First-principles data

Crystal & Space group & System & Method & Remark & Result & lab value \\
\hline
In3Ga2P5 & I-4m2 & - & HSE03 & - & calculated bandgap 1.4 eV & - \\
CuNbO$_3$ & R$\bar{3}$c & biaxially strained by -2% in the (0001) plane & PBE & doubtful & avg. in-plane stress (+ = tension) -6.610 GPa & - \\
rhombohedral PbZrO$_3$ & R3m & - & PBEsol & - & calculated bandgap 3.0 eV & - \\
Zn6SeS2Te3 & P31m & - & PET-OMat-S (machine-learned potential) & without LO-TO splitting & highest-frequency Γ mode without LO–TO splitting 278 cm⁻¹ & - \\
FeCo$_2$Ni & P4/mmm & - & PBEsol & - & V/N 11 Å³/atom & - \\
ordered VW$_{0.5}$Mo$_{0.5}$ & Fm$\bar{3}$m & - & PBEsol & - & elastic stiffness coefficient c$_{44}$ 50.38 GPa; Poisson's ratio (Hill) 0.372; isotropic aggregate V$_P$ 5.567 km s⁻¹; transverse elastic wave velocity in the polycrystal 2.512 km s⁻¹; θ$_D$ from elastic constants 349.4 K & - \\
MgZn$_2$S$_2$Se & P3m1 & under an applied pressure of 2 GPa & HSE06@PBE & - & calculated bandgap 2.8 eV & - \\
KNaFeF$_4$ & Amm2 & - & r2SCAN & - & net spin moment 0.0 Bohr magnetons per atom & - \\
SnSrTi$_2$O$_6$ & Amm2 & - & HSE06 & - & calculated bandgap 2.7 eV & - \\
SrPbTi$_2$O$_6$ & P4/mmm & biaxially strained by +1% in the (001) plane & r2SCAN & - & lattice parameter along the a axis 3.959 Å; unit-cell edge length c 7.793 Å; ρ$_{calc}$ 6.614 g/cm^3; average nearest-neighbor distance 2.124 Å; shortest Sr–neighbor distance in the first coordination shell 2.752 Å; longest Sr bond length in the first coordination shell 2.800 Å & - \\
Sn2Cd2Se3Te & Pmmm & +2.25% biaxial strain in the (001) plane, other dimensions held & LDA & - & calculated bandgap 0.0 eV & - \\
NbPtSe4 & P2/m & - & rVV10 & - & calculated bandgap 0.0 eV & - \\
NbMoO$_4$ & Cmmm & - & PBE & - & density of electronic states g(E) within roughly 0.2 eV on either side of the Fermi level 0.583 states/eV per atom & - \\
KLiNb2O6 & R3m & -0.8% biaxial strain in the (0001) plane & PET-OMat-S (machine-learned potential) & - & strain energy 0.819 meV per atom; avg. in-plane stress (+ = tension) -0.964 GPa & - \\
GaAlPSb & Pmm2 & - & PBE+D3(BJ) & doubtful: the gap is so narrow that the bands may be inverted & harmonic average of the effective mass of holes over crystal directions 0.135 m_e & - \\
ordered Mg$_{0.2}$Zn$_{0.8}$O & C2/m & - & r2SCAN+D4 & doubtful & harmonic average of the effective mass of holes over crystal directions 0.891 m_e & - \\
BN & - & sheet, strained +2% along both in-plane axes & PET-MAD-S 1.6 (machine-learned potential) & - & min. optical phonon freq. at Γ (imag. as negative) 709.6 cm⁻¹ & - \\
ZrSiO$_4$ & P2$_1$2$_1$2 & - & PBEsol & - & electron effective mass m* 0.97 m_e & - \\
zeta-Fe2N-type W$_2$C & - & - & r2SCAN & - & lattice parameter along the a axis 4.718 Å; length of lattice vector b 6.092 Å; unit-cell edge length c 5.216 Å; ρ$_{calc}$ 16.82 g/cm^3; average nearest-neighbor distance 2.108 Å & a = 4.719, b = 6.017, c = 5.181 Å (single crystal, single-crystal X-ray diffraction, on the paper's own axes); W2C (phase not stated): density 17.15 g/cm³ (given as specific gravity) \\
Pb3SnTi2O9 & Pmm2 & - & r2SCAN & - & V/N 13 Å³/atom & - \\
Mg$_5$CdO$_6$ & C2/m & (001) in-plane biaxial strain of +1.5%, no out-of-plane cell relaxation & PBEsol & - & average nearest-neighbor distance 2.133 Å; shortest Cd–neighbor distance in the first coordination shell 2.279 Å; longest Cd bond length in the first coordination shell 2.301 Å & - \\
vacancy-ordered double perovskite K$_2$SnBr$_6$ & Fm$\bar{3}$m & same cell size and shape as K$_2$SeBr$_6$ & GLLB-SC & doubtful & harmonic average of the effective mass of holes over crystal directions 1.161 m_e & - \\
PbSi$_3$C$_4$ & Cm & - & r2SCAN & doubtful: it includes the strain energy of another functional's geometry & enthalpy of formation 0.3 eV atom⁻¹ & - \\
BaTiO$_3$ & P6$_3$/mmc & same cell size and shape as BaMnO$_3$ & rev-vdW-DF2 & - & calculated bandgap 1.4 eV & BaTiO3 (P4mm): band gap 3.3 eV (n-type) \\